Simulation summary

At the r2SCAN level, SrCa2MgSn2 (Pmm2) shows a volume of 31.7 Å³/atom. According to DD-r2SCANH with spin-orbit coupling, BaAgP (P63/mmc) has an excess of the least direct gap over the band gap by DD-r2SCANH of 0.47 eV. According to r2SCAN, beta-VO(PO4) has a volume of 11.7 Å³/atom. In experiments on it, the volume is 11.87 Å³/atom (diffraction). At the PBEsol level, BaAuPbSn (Cmcm) shows a magnetic moment of 0.00 μB/atom. According to r2SCAN, antiperovskite Ca3SnO (Pm-3m) has a bulk modulus of 60 GPa. At the r2SCAN level, CaMgBeN2 (I4mm) shows a density of 2.64 g/cm³ and a cohesive energy of 4.38 eV/atom. At the r2SCAN level, MgZnSi2O6 (Pbca) shows a formation energy of -2.77 eV/atom. At the r2SCAN level, NaSb3O4I2 (P1) shows an energy above competing phases of 57 meV/atom.